formula	space group	system	functional	remark	result	lab value
tetragonal Au3Cu	I4/mmm	+1.2% biaxial strain in the (100) plane	r2SCAN	-	volume 16.2 Å³ per atom	unstrained Au3Cu (Pm-3m): volume = 15.76 Å³/atom (diffraction)
rhombohedral ordered Sc0.4In0.2Al0.4N	R-3m	-1.2% biaxial strain in the (0001) plane	PBEsol	without LO-TO splitting	highest zone-center phonon frequency 725 cm⁻¹	-
cubic NiGaAl	F-43m	-	r²SCAN+rVV10	-	volume 14.7 Å³ per atom	-
trigonal SnPbGe2Te6	P312	-0.5% biaxial strain in the (0001) plane	r²SCAN+rVV10	-	volume 33.1 Å³ per atom	-
monoclinic BiSbSeTe2	P2/m	-1.5% uniaxial strain along [010]	HSE12	-	calculated smallest direct gap 0.665 eV	-
rhombohedral ordered Cd0.125Hg0.5Zn0.375S	R3m	-	HSE06	-	formation energy -0.56 eV per atom	-
MgGeO3	Pmma	-	HLE16	-	mean electronic relative permittivity 2.878; long-wavelength refractive index (mean over directions) 1.696	MgGeO3 (phase not stated): refractive index = 1.759 (at 589 nm, greatest principal value)
monoclinic TaSi4C3Ge2	Cm	-	r2SCAN	-	formation energy 0.25 eV per atom	-
orthorhombic Mo2PtAu	Cmmm	on the lattice of Nb2PtAu	HISS	-	calculated band gap 0.00 eV	-
cubic Ca3GeO5	P-43m	-	PBEsol	without LO-TO splitting	highest zone-center phonon frequency 758 cm⁻¹	-
monoclinic ordered SiTe1.5S0.5	C2	-	r2SCAN	-	volume 31.7 Å³ per atom	-
LaAl2Sb	P4/mmm	-	MACE-MPA-0 (machine-learned potential)	-	lowest optical phonon at the zone centre (negative if imaginary) 22.92 cm⁻¹	-
Mg3PtPd2	P4/mmm	-	HISS	-	calculated band gap 0.00 eV	-
orthorhombic ordered GaP0.2As0.6Sb0.2	Imm2	-	r²SCAN+D3(BJ)-ATM	-	formation energy -0.38 eV per atom	-
orthorhombic GeSiC	Imm2	-	r2SCAN	-	lattice constant a 3.393 Å; lattice constant b 3.426 Å; lattice constant c 14.69 Å; density 4.385 g/cm³; mean distance to the nearest neighbour 2.048 Å; shortest distance from C to its first shell of neighbours 1.978 Å	-
SrYAgTe3	Cmcm	on the lattice of BaYAgTe3	PBEsol	doubtful	static dielectric constant 20.7	-
tetragonal RhPd2In3	P4/mmm	-	SG4	-	volume 16.8 Å³ per atom	-
tetragonal RuPd2Al3	P4/mmm	-	r2SCAN	-	volume 13.8 Å³ per atom	-
monoclinic ZnN2F2	C2/m	at 0.5 GPa	rVV10	-	lowest optical phonon at the zone centre (negative if imaginary) 63.73 cm⁻¹	-
triclinic ordered CaGa2Se2.5S1.5	P1	-	PET-MAD-S 1.6 (machine-learned potential)	-	volume 24.2 Å³ per atom	-
Sr2CuInO3Se	P4/nmm	-	HSE06	without LO-TO splitting	highest zone-center phonon frequency 624 cm⁻¹	-
rhombohedral zirconium(IV) telluride	R-3m	-2.4% uniaxial strain along [11-20]	r²SCAN+D3(BJ)	-	density of states within about 0.2 eV of the Fermi level 0.238 states/eV per atom; mean Fermi velocity 4.682 10⁵ m/s; energy relative to the unstrained cell 3.966 meV/atom; uniaxial stress, positive in tension -1.558 GPa	-
cubic LiYAuIn	F-43m	-	PBEsol	-	lowest optical phonon at the zone centre (negative if imaginary) 117.2 cm⁻¹; mean lattice thermal conductivity at 300 K 3.529 W/(m K); mean lattice thermal conductivity at 300 K with a single isotope of each element 3.551 W/(m K)	-
WHfNbO6	P1	-	HSE06	doubtful	volume 22.2 Å³ per atom	-